DFT results

cadmium nickel fluoride Cd2Ni3F12 (space group R-3)
functional: r2SCAN+U
formation energy: -2.16 eV/atom

bismuth niobium oxide BiNbO4 (space group Cc)
functional: DFT-PBE
volume: 14.6 Å³/atom
observed: BiNbO4 (P-1): volume 13.55 Å³/atom (diffraction)

cerium samarium aluminum oxide CeSmAl2O6 (space group Pmc2_1)
functional: DFT-PBE
volume: 10.9 Å³/atom

potassium strontium oxide K2Sr3O4 (space group P-3m1)
functional: DFT-r2SCAN
formation energy: -2.31 eV/atom

cesium potassium sulfide CsKS (space group P4/nmm)
functional: DFT-r2SCAN
volume: 36.2 Å³/atom

Sr2AsI (space group R-3m)
functional: DD-RSH-CAM with spin-orbit coupling
calculated excess of the least direct gap over the band gap by DD-RSH-CAM: 0.23 eV

cubic ZnIn2S4
functional: TASK
calculated excess of the least direct gap over the band gap in TASK: 0.13 eV

AgInSnSe4 (space group I-4)
functional: r2SCAN+rVV10
calculated band gap: 1.03 eV
observed: AgInSnSe4 (tetragonal): band gap 0.94 eV

Cr2OCl2 (space group Fddd)
functional: DFT-HSE06
largest atomic moment: 3.08 μB
magnetisation: 0.00 T
lead of parallel spins over the best other order: -48 meV per magnetic atom

K2Sc2GeSe5 (space group R3m)
functional: r2SCAN, of the electrons alone
refractive index: 2.661
birefringence: 0.549

KAsO3 (space group C222_1)
functional: DFT-HSE06
calculated band gap: 5.48 eV

BaMg2Ge2 (space group I4/mmm)
functional: DFT-r2SCAN
shear modulus: 40.5 GPa
Young's modulus: 95 GPa